Computed values

| compound | space group | system | theory | remark | result | lab value |
|---|---|---|---|---|---|---|
| Co₇Ni₂ | P-31m | - | DFT-PBEsol | - | aggregate shear-wave velocity VS 3.563 km s⁻¹; θD from the mean sound velocity 542.0 K | - |
| ScHfIrCo | F-43m | - | DFT (LDA) | without LO-TO splitting | highest phonon wavenumber at q = 0 (without LO–TO splitting) 258 cm^-1 | - |
| PtCoO₂ delafossite | - | ε_[1-100] = -3%, uniaxial | MS-B86bl | - | near-Fermi-level density of states (DOS, window half-width ≈ 0.2 eV) 0.147 states/eV per atom | - |
| Hf₂NbGa₂ | P4/mbm | - | LAK | - | near-Fermi-level density of states (DOS, window half-width ≈ 0.2 eV) 0.756 states/eV per atom | - |
| TaIr₃Al₂ | P4/mmm | - | DFT-PBEsol | - | K0 267 GPa | - |
| Mg2Cd3ZnS6 | P2/m | -3% uniaxial strain along [001], other dimensions held | DFT-r2SCAN | - | strain-induced change in total energy 6.253 meV/atom; σ_uniaxial (tensile > 0) -2.981 GPa | - |
| fcc Ir | Fm-3m | - | MN12-SX | - | near-Fermi-level density of states (DOS, window half-width ≈ 0.2 eV) 0.626 states/eV per atom; average vF 10.75 10⁵ m/s | - |
| Bi2Te3-type In2Te3 | R-3m | +0.75% uniaxial strain along [11-20] | HSE06+D3(BJ) | - | volume 29.0 Å3/atom | unstrained In2Te3 (F-43m): volume = 35.18 Å³/atom (diffraction) |
| TaNb₂MoS₈ | P-6m2 | ε_[1-100] = +1.5%, uniaxial | rev-vdW-DF2 | - | near-Fermi-level density of states (DOS, window half-width ≈ 0.4 eV) 0.537 states/eV per atom; strain-induced change in total energy 2.154 meV/atom; σ_uniaxial (tensile > 0) 2.448 GPa | - |
| TaCu₂Al | P6₃/mmc | - | DFT-PBEsol | - | formation energy from the elements -0.05 eV atom⁻¹ | - |
| PtCu₃Al₃ | R3m | - | DFT-PBEsol | - | near-Fermi-level density of states (DOS, window half-width ≈ 0.2 eV) 0.338 states/eV per atom | - |
| Mg₂Pt₉Ru | P4/mmm | - | DFT-r2SCAN | - | near-Fermi-level density of states (DOS, window half-width ≈ 0.4 eV) 0.919 states/eV per atom; Voigt–Reuss–Hill shear modulus 93.61 GPa; VRH Young's modulus 247.1 GPa; elastic stiffness constant C11 327.4 GPa; elastic stiffness constant C12 182.1 GPa; elastic stiffness constant C13 180.4 GPa | - |
| Mg₂CoAs₂O₈ | P-1 | - | DFT-PBEsol | - | magnetic moment per atom 0.23 μB per atom | - |
| Mg6SnO8 | Fm-3m | - | DFT-PBEsol | - | formation energy from the elements -2.56 eV atom⁻¹ | - |
| Sr₃Ge₂O₇ | I4/mmm | - | DFT-PBEsol | - | volume 12.1 Å3/atom | - |
| MgHgZn₂S₃Se | Cm | - | DFT-PBEsol | - | formation energy from the elements -0.77 eV atom⁻¹ | - |
| Ca5Au2 | C2/c | -3.6% uniaxial strain along [010], other dimensions held | DFT-PBEsol | - | near-Fermi-level density of states (DOS, window half-width ≈ 0.4 eV) 0.840 states/eV per atom; strain-induced change in total energy 6.135 meV/atom; σ_uniaxial (tensile > 0) -1.673 GPa | - |
| Sc2HfIn | P4/mmm | - | DFT-PBEsol | - | K0 80 GPa | - |
| CBrN | R3m | - | r2SCANh | - | calculated band gap 6.52 eV | - |
| ZrSn₂PtS₈ | P3m1 | - | rev-vdW-DF2 | - | calculated smallest direct gap 1.157 eV | - |
| Ir₃Cu₅ | P4mm | - | MS-PBEl | - | calculated band gap 0.00 eV | - |
| MoSn₃S₆Se₂ | C2/m | - | MACE-MPA-0 (machine-learned potential) | - | volume 24.3 Å3/atom | - |
| Pd₂Se₃ | R-3m | - | DFT (LDA) | doubtful: it includes the strain energy of another functional's geometry | formation energy from the elements -0.28 eV atom⁻¹ | - |
| epsilon-Fe | - | ε_[1-100] = +1%, uniaxial | optB88-vdW | - | near-Fermi-level density of states (DOS, window half-width ≈ 0.2 eV) 1.284 states/eV per atom; average vF 3.493 10⁵ m/s; strain-induced change in total energy 1.467 meV/atom; σ_uniaxial (tensile > 0) 4.521 GPa | - |